Simulation summary

formula	space group	system	method	remark	result	measured
MgZn2Te3	I-4m2	-	r²SCAN+D4	-	average volume per atom 29.9 A^3/atom	-
Ba2SbSnP	P21/m	-	PBEsol	doubtful: it relaxed to a cell whose proportions differ from the given one's by over 8%	average volume per atom 36.5 A^3/atom	-
Ga4P3As	Cc	neutral H interstitial defect, supercell of 32 atoms	HSE06	-	theoretical widest band gap in the vicinity of the Fermi level 1.468 eV; theoretical gap between the highest occupied and lowest unoccupied levels 0.000 eV	GaP0.75As0.25 (alloy, F-43m): band gap 2.12 eV (300 K, indirect, single-crystal epitaxial film, optical measurement)
CdSnO3	R3c	-	LAK	-	theoretical E_g 1.87 eV	CdSnO3 (Pnma): band gap 3.0 eV (powder)
Rb2SnAs2	Ibam	Te substituting for As, 1 in 12	r2SCAN	-	theoretical widest band gap in the vicinity of the Fermi level 0.680 eV; theoretical gap between the highest occupied and lowest unoccupied levels 0.288 eV	-
CsSnTe2S	P-1	Sb substituting for S, 1 in 6	PBEsol	-	ΔE_sub 1.72 eV	-
Pd8InAl2	C2/m	(100) surface, 6.4 Å film	r2SCAN	-	surface energy γ 1.74 J/m²	-
Hf5S7Se3	-	Br substituting for S (site 6 of 7) in a sheet, 1 in 14	HISS	doubtful	total spin moment m_s of the cell 0.000 μB; highest spin moment of any atom 0.062 μB	-
Pb7S6Te	R-3m	-	PET-MAD-S 1.6 (machine-learned potential)	-	elastic stiffness c44 40.53 GPa; VRH Poisson's ratio 0.291	-
LaIrIn2	Cmcm	(010) face, 15.3 Å thick film	HSE06	doubtful: it includes the strain energy of another functional's geometry	surface energy γ 0.92 J/m²	-
Rh8Pt	I4/mmm	-	PBEsol	-	density of electronic states g(E) within roughly 0.2 eV on either side of the Fermi level 1.360 states/eV per atom; modulus of rigidity (Hill average) 167.3 GPa; Young's modulus (Voigt–Reuss–Hill average) 422.3 GPa; elastic stiffness c11 539.5 GPa; elastic stiffness c12 136.4 GPa; elastic stiffness c13 211.8 GPa	-
CaRu2SO5	Cm	-	PBEsol	-	E_form -1.32 eV/atom	-
La2GaN3	C2/c	(001) surface, 17.8 Å film	r²SCAN+D3(BJ)-ATM+SOC	-	IP 4.00 eV	-
WAlO4	Cmmm	(010) surface, 6.6 Å film	r²SCAN+rVV10	-	E_vac − E_F 5.31 eV	-
Ti2GaC	R-3m	(11-20) face, 6.1 Å thick film	PBEsol	-	surface energy γ 2.64 J/m²	-
Y2O2BrI	P4mm	-	r²SCAN+D3(BJ)	-	E_form -3.27 eV/atom	-
YScCu	P31m	neutral Cu vacancy (3-fold site), 27 atoms per supercell, pure elements as reference	r2SCAN	-	defect formation enthalpy ΔH_f 1.11 eV	-
CaScSe2	P4/nmm	(100) face, 4.0 Å thick film	r²SCAN+rVV10	-	E_vac − E_F 2.59 eV	-
Cu4Hf3Sn4	I-42m	neutral Cu vacancy, 33 atoms per supercell, pure elements as reference	r2SCAN	-	defect formation enthalpy ΔH_f 1.32 eV	-
CoPdSb2	P-3m1	(10-10) face, 6.8 Å thick film	HISS	-	E_vac − E_F 4.72 eV	-
BaSrZnAl	R3m	(11-20) face, 8.9 Å thick film	r2SCAN	-	density of electronic states g(E) within roughly 0.2 eV on either side of the Fermi level 1.097 states/eV per atom	-
Zr5C4N	Immm	(010) face, 7.0 Å thick film	r2SCAN	doubtful	E_vac − E_F 3.31 eV	-
Rb4HfTe4	I-42m	-	PBEsol	-	theoretical E_g 2.34 eV	-
K2Mg2CuAgSe4	P-1	-	PBEsol	-	K_0 19 GPa	-
In4SSe2Te3	Cm	Mg substituting for In (next to 5 Te), 1 in 12	rVV10	-	density of electronic states g(E) within roughly 0.4 eV on either side of the Fermi level 0.278 states/eV per atom	-
RhNi3	Pm-3m	(111) surface, 8.2 Å film	r2SCAN	doubtful	E_vac − E_F 4.95 eV	-
Heusler TiCo2Al	Fm-3m	In substituting for Al, 1 in 8	PBEsol	-	ΔE_sub 1.51 eV	-
CsBH4	F-43m	(001) face, 7.2 Å thick film	HSE06	doubtful	theoretical E_g 6.61 eV	-
IrRhPd	P-3m1	(10-10) surface, 9.4 Å film	r2SCAN	-	average nearest-neighbor distance 2.644 Å; geometric slab thickness excluding atomic radii 8.602 Å; minimum distance between any two atoms 2.590 Å	-
perovskite YGaO3	-	Zn replacing Ga, substituted fraction x = 1/8	HSE06	-	theoretical widest band gap in the vicinity of the Fermi level 4.581 eV; theoretical gap between the highest occupied and lowest unoccupied levels 0.757 eV; total spin moment m_s of the cell 1 μB; highest spin moment of any atom 0.205 μB	-
YNiAu	P21/c	(001) face, 3.4 Å thick film	LDA	-	density of electronic states g(E) within roughly 0.2 eV on either side of the Fermi level 0.666 states/eV per atom	-
BaH2O7Cl2	C2/c	P replacing O (site 4 of 4), substituted fraction x = 1/14	PBEsol	-	total spin moment m_s of the cell 1 μB; highest spin moment of any atom 0.382 μB	-